DFT results

Q: What does r2SCAN+rVV10 give for sanmartinite (ZnWO<sub>4</sub>)?
A: The theoretical widest gap near the Fermi level is 3.286 eV and the theoretical gap between filled and empty levels is 3.286 eV.

Task: estimate the DFT-PBEsol result for a neutral Ge vacancy in β-Ge3N4 in P63/m (28-atom cell).
Answer: theoretical widest gap near the Fermi level 1.205 eV and theoretical gap between filled and empty levels 0.000 eV

When CdS (P63mc) is measured, the band gap is 2.53 eV (hexagonal).
Q: What does GLLB-SC give for wurtzite CdS in No. 186?
A: The theoretical widest gap near the Fermi level is 2.466 eV and the theoretical gap between filled and empty levels is 2.466 eV.

In the lab, undoped Ag2Nb4O11 (R3c) shows a band gap of 3.1 eV.
Q: What does B3LYP give for Cl substituting for O (site 5 of 5) in Ag2Nb4O11 in R3c (1 in 22)?
A: The theoretical widest gap near the Fermi level is 3.048 eV, the theoretical gap between filled and empty levels is 0.392 eV, the net spin moment of the cell is 0.999 μB and the largest spin moment on one atom is 0.206 μB.

When undoped CaF2 (Fm-3m) is measured, the band gap is 12.0 eV (approximate value).
Q: What does HSE06+D3(BJ) give for a neutral F vacancy in CaF2 in Fm-3m (24-atom cell)?
A: The theoretical widest gap near the Fermi level is 6.552 eV, the theoretical gap between filled and empty levels is 1.434 eV, the net spin moment of the cell is 1 μB and the largest spin moment on one atom is 0.027 μB.

Task: estimate the DFT-r2SCAN result for a neutral titanium vacancy (Vac<sub>Ti</sub>) (site 1 of 2) in HfTi<sub>2</sub>VO<sub>8</sub> in No. 6 (24 atoms per supercell).
Answer: theoretical widest gap near the Fermi level 0.560 eV and theoretical gap between filled and empty levels 0.560 eV

Task: estimate the DFT-PBEsol result for tin replacing arsenic (Sn<sub>As</sub>) in MgCdSi<sub>2</sub>As<sub>4</sub> in No. 82 (site fraction 1/20).
Answer: theoretical widest gap near the Fermi level 0.640 eV and theoretical gap between filled and empty levels 0.000 eV

Task: estimate the DFT-PBE result for rhenium replacing niobium (Re<sub>Nb</sub>) in Li<sub>2</sub>NbBiO<sub>6</sub> in No. 146 (site fraction 1/4).
Answer: theoretical widest gap near the Fermi level 0.873 eV and theoretical gap between filled and empty levels 0.873 eV

Q: What does HSE06@PBE give for SnSi<sub>7</sub> in No. 38?
A: The theoretical widest gap near the Fermi level is 0.711 eV and the theoretical gap between filled and empty levels is 0.711 eV.

Q: What does DFT-PBE give for indium replacing lead (In<sub>Pb</sub>) in Pb<sub>2</sub>ZrTiO<sub>6</sub> in No. 99 (site fraction 1/6) (remark: doubtful)?
A: The theoretical widest gap near the Fermi level is 0.793 eV.

Experimentally, NiPS3 (C2/m) has a band gap of 1.6 eV and an ordered moment of 1.05 μB (monoclinic layered honeycomb, for Ni, quoted from earlier experiment).
Q: What does HSEsol give for NiPS<sub>3</sub> in No. 12?
A: The theoretical widest gap near the Fermi level is 2.631 eV, the theoretical gap between filled and empty levels is 2.631 eV and the largest spin moment on one atom is 1.534 μB.

Task: estimate the DFT (LDA) result for neutral antimony on the vanadium site (Sb<sub>V</sub>) in SbVC<sub>2</sub> in No. 160 (28 atoms per supercell).
Answer: theoretical widest gap near the Fermi level 0.780 eV and theoretical gap between filled and empty levels 0.780 eV

Experiment gives MgO (Fm-3m) a band gap of 7.8 eV.
Task: estimate the r2SCAN0 result for periclase (MgO).
Answer: theoretical widest gap near the Fermi level 7.920 eV and theoretical gap between filled and empty levels 7.920 eV

Task: estimate the PBE0@PBE result for ZnSiO<sub>3</sub> in No. 44.
Answer: theoretical widest gap near the Fermi level 5.240 eV and theoretical gap between filled and empty levels 5.240 eV

Q: What does HSE06@PBE give for HfZr<sub>3</sub>O<sub>8</sub> in No. 111?
A: The theoretical widest gap near the Fermi level is 6.170 eV and the theoretical gap between filled and empty levels is 6.170 eV.

Q: What does PBE+D4 give for BaO<sub>2</sub> in No. 62?
A: The theoretical widest gap near the Fermi level is 3.573 eV and the theoretical gap between filled and empty levels is 3.573 eV.